LaYBrCl$_2$ [C2/m, #12] by r²SCAN => mass per unit volume 4.25 g/cc, E$_{hull}$ (compound itself excluded from the hull) 55 meV atom⁻¹, E$_{coh}$ per atom 4.44 eV atom⁻¹
EuNi$_3$Cu$_2$ [P6/mmm, #191] by the Hubbard-I limit (on PBEsol, with multiplets scaled to measurement) => f-ion valence in the Hubbard-I approximation 3, energy to transfer an electron from the valence band to the f shell (Hubbard-I) 0.3 eV
FeOsCl$_8$ [Immm, #71] by r²SCAN+U+rVV10 => ΔH$_f$ -0.71 eV atom⁻¹
MnSnO$_4$ [P$\bar{4}$2$_1$m, #113] by r²SCAN+U => calculated E$_g$^dir 1.26 eV
Hf$_3$Ni$_3$Sb$_4$ [I$\bar{4}$3d, #220] by r²SCAN => ΔH$_f$ -0.60 eV atom⁻¹
CrV$_7$O$_8$ [C2/m, #12] by r²SCAN+U => mass per unit volume 5.44 g/cc
AgMgF$_5$ [C2/c, #15] by r²SCAN => V$_{avg}$ (vs. Li, lower cutoff 1.5 V) 4.79 V, specific capacity for lithium down to 1.5 V 354 mAh/g, volume change on Li uptake down to 1.5 V 4 %
Cs$_2$RbAg$_3$ [P$\bar{3}$m1, #164] by HSE06 => calculated E$_g$^dir 1.36 eV
Bi2MoO6 [Pca21] by r²SCAN+U => mass per unit volume 8.07 g/cc, E$_{hull}$ (compound itself excluded from the hull) -20 meV atom⁻¹; vs lab value: density = 8.25 g/cm³ (γ, X-ray density, X-ray diffraction)
CoTaTe2 [P21/c] by PBE => magnetization M 0.00 μB per atom
Na$_2$PtP [P6$_3$/mmc, #194] by r²SCAN => K$_0$ 45 GPa
EuAg$_2$Si$_2$ [I4/mmm, #139] by r²SCAN => shear modulus G 50.4 GPa, elastic modulus 126 GPa
SrRhH8 [I4mm] by r²SCAN => Bader charge on H -0.22 e
Rb$_2$KAu$_3$P$_2$ [R$\bar{3}$m, #166] by r²SCAN+rVV10 => mean atomic volume 27.9 Å3/atom
Ti$_2$MoAl [P4/mmm, #123] by PBE => mean atomic volume 16.2 Å3/atom
PI$_4$Br [P$\bar{4}$3m, #215] by HSE06 => calculated E$_g$^dir 2.50 eV
PbZn$_2$SnO$_6$ [R3, #146] by HSE06 => calculated E$_g$^dir 2.23 eV
Li$_2$PdSb [F$\bar{4}$3m, #216] by r²SCAN => ΔH$_f$ -0.70 eV atom⁻¹
Fe$_2$InCrS$_6$ [C2/c, #15] by r²SCAN => mean atomic volume 19.8 Å3/atom
KLaGeSe$_4$ [P2$_1$, #4] by r²SCAN+rVV10 => magnetization M 0.00 μB per atom
TiTaTeI$_7$ [P2, #3] by HSE06 => calculated E$_g$^dir 0.67 eV
ScCoAs [Pnma], no spin by r²SCAN => calculated E$_g$ 0.00 eV
KCdAs [P$\bar{6}$m2, #187] by HSE06 => calculated E$_g$ 0.38 eV
NdNiGa [Pnma, #62] by PBE => mean atomic volume 19.4 Å3/atom